DFT results

VNbC₂ (P-6m2, No. 187) by PET-OMat-S (machine-learned potential) → energy of formation -0.38 eV/atom
NaCl-type TlBr, using the TlCl cell parameters by HSE06@PBE → calculated smallest direct gap 2.473 eV; vs lab value: unstrained TlBr (CsCl structure, Pm-3m): smallest direct gap 3.02 eV (4.2 K, X6+ to X6-)
NbSi₂C₂Sn (P3m1, No. 156) by DFT-PBEsol → density of states within about 0.2 eV of the Fermi level 0.685 states/eV per atom
NaSb (P4/mmm, No. 123) by DFT-PBEsol → lowest optical phonon at the zone centre (negative if imaginary) 117.1 cm⁻¹
SnSSe (P-3m1, No. 164) by r2SCAN+rVV10 → hole mass (harmonic mean over directions) 0.734 m_e
MgFeF₄ (Cmmm, No. 65), -0.75% uniaxial strain parallel to [001] by PBE+U → volume 11.9 Å³/atom
Ce₂CdHgO₆ (R32, No. 155), (11-20) in-plane biaxial strain of +3.6%, no out-of-plane cell relaxation by DFT-PBEsol → mean electron mass 4.28 m_e
SrZnSn₂O₆ (R3, No. 146) by DFT-PBEsol → density 6.304 g/cm³, mean distance to the nearest neighbour 2.085 Å, lattice constant a 5.483 Å, lattice constant c 14.76 Å, mean distance from the Sr site to its 6 nearest neighbours 2.498 Å
cubic LaAlO3 (Pm-3m), +2% biaxial strain in the (001) plane, other dimensions held by revPBE+D3(BJ) → lowest optical phonon at the zone centre (negative if imaginary) 146.4 cm⁻¹
Nb₂TiVSi₄ (Pmm2, No. 25) by DFT-PBE → density of states within about 0.2 eV of the Fermi level 0.489 states/eV per atom
Be (P6₃/mmc, No. 194), under biaxial strain of -1.6% in the (0001) plane by AM05 (remark: doubtful; without LO-TO splitting) → top optical phonon 820 cm-1
ZnMnSb₂ (P4/nmm, No. 129) by AM05 (remark: not the ground state) → largest spin moment on one atom 3.045 μB
W₂C (P-31m, No. 162) by r2SCAN+SOC → density of states within about 0.2 eV of the Fermi level 0.522 states/eV per atom, energy relative to the Pbcn structure 12.22 meV/atom
BN (P-6m2), +0.5% uniaxial strain along [11-20] by GW (G0W0@PBE) → calculated smallest direct gap 5.887 eV; vs lab value: BN (hexagonal (h-BN), P63/mmc): smallest direct gap 6.45 eV (film, doped, 300 K, photocurrent excitation spectroscopy)
BiInSe3, sheet, +1.2% uniaxial strain in its plane, at right angles to a shortest lattice vector by HSE06@PBE → calculated smallest direct gap 1.154 eV
NiRu (P4/mmm), on the lattice of NiFe by DFT-r2SCAN → net moment 0.00 μB/atom
Mn2Nb2VO8 (C2/c) by PBE+U → net moment 0.00 μB/atom
NiMn₆SnO₁₂ (Cm, No. 8) by PBE+U → volume 10.7 Å³/atom
HfZrO₄, 2D sheet, uniaxial strain of +2% in the sheet plane, transverse to the shortest primitive vector, no Poisson relaxation by DFT-PBE → ionization energy 7.71 eV
Al₃As₂Sb (I-4m2, No. 119) by DFT-PBEsol (remark: doubtful) → static permittivity 12.5
Hg₂AsF (R-3m, No. 166), at p = 10 GPa by DFT-HSE06 → calculated band gap 0.00 eV
ScAl₄GaN₆ (P3m1, No. 156) by DFT (LDA) → mean electron mass 0.96 m_e
FeCoB (Ima2, No. 46), (001) in-plane biaxial strain of +1.5%, no out-of-plane cell relaxation by PET-OMat-S (machine-learned potential) → energy relative to the unstrained cell 6.896 meV/atom, mean in-plane stress, positive in tension 7.922 GPa
InAl₃O₆ (R3, No. 146), (0001) in-plane biaxial strain of +2%, no out-of-plane cell relaxation by DFT-PBEsol → static permittivity 13.1